Crystal & Symmetry & measured & Theory & Average volume per atom [Å³/atom] \\
\hline
Ba$_{6}$CaZr(BO$_{3}$)$_{6}$ & R$\bar{3}$, #148 & - & r2SCAN+rVV10 & 14.0 \\
Ti$_{19}$V$_{4}$O$_{48}$ & Cm, #8 & - & r2SCAN+U & 10.5 \\
Zr$_{36}$OsAu$_{17}$C$_{18}$ & P$\bar{6}$m2, #187 & - & r2SCAN & 16.9 \\
Cu$_{3}$In & Pm$\bar{3}$m, #221 & - & r2SCAN & 13.8 \\
KMg$_{15}$Zn$_{15}$GaTe$_{32}$ & P1, #1 & - & HSEsol & 31.0 \\
Cs$_{4}$La$_{7}$Th$_{5}$Ge$_{10}$Se$_{14}$ & P1, #1 & - & r2SCAN & 32.4 \\
Li$_{2}$GdScNb$_{20}$O$_{32}$ & P1, #1 & - & r2SCAN & 12.9 \\
CsV6Sb6 & C2/m & - & r2SCAN+rVV10 & 23.6 \\
Ba$_{7}$(BO$_{3}$)$_{3}$(PO$_{4}$)Te & P6$_{3}$mc, #186 & - & r2SCAN & 17.0 \\
KPd$_{2}$GaSe$_{4}$ & P4/nmm, #129 & - & HSE06 & 23.6 \\
Fe$_{4}$B$_{3}$ & Immm, #71 & - & r2SCAN & 8.8 \\
rock-salt CdS & - & CdS (F-43m): volume 24.81 Å³/atom (diffraction) & r2SCAN+rVV10 & 20.0 \\
monoclinic MoO2 & P21/c & volume 10.96 Å³/atom (diffraction) & r2SCAN & 10.9 \\
LiSr$_{2}$Mg$_{2}$ScN$_{4}$ & P2$_{1}$/c, #14 & - & r2SCAN & 14.6 \\
Sc17Zr18Mo & P312 & - & PBEsol & 22.5 \\
OsIr & Pmma, #51 & - & r2SCAN & 14.1 \\
Sr$_{3}$PbSe$_{4}$ & P4/nmm, #129 & - & r2SCAN+rVV10 & 30.1 \\
Nb6GaC4 & Cmcm & - & r2SCAN & 13.0 \\
Cu$_{2}$Si$_{2}$O$_{5}$ & P2$_{1}$/c, #14 & - & r2SCAN+U+rVV10 & 14.0 \\
ZrGe$_{8}$Si$_{3}$Se$_{24}$ & P1, #1 & - & r2SCAN+rVV10 & 27.1 \\
ZrAlSi & Cmcm, #63 & - & r2SCAN & 17.8 \\
HgZn$_{3}$Ga$_{2}$Al$_{2}$As$_{4}$S$_{4}$ & P1, #1 & - & r2SCAN & 21.9 \\
NaCaAlTeO$_{6}$ & P312, #149 & - & r2SCAN+rVV10 & 11.6 \\
Li$_{7}$Co(O$_{2}$)$_{8}$ & C2/m, #12 & - & r2SCANh & 8.7 \\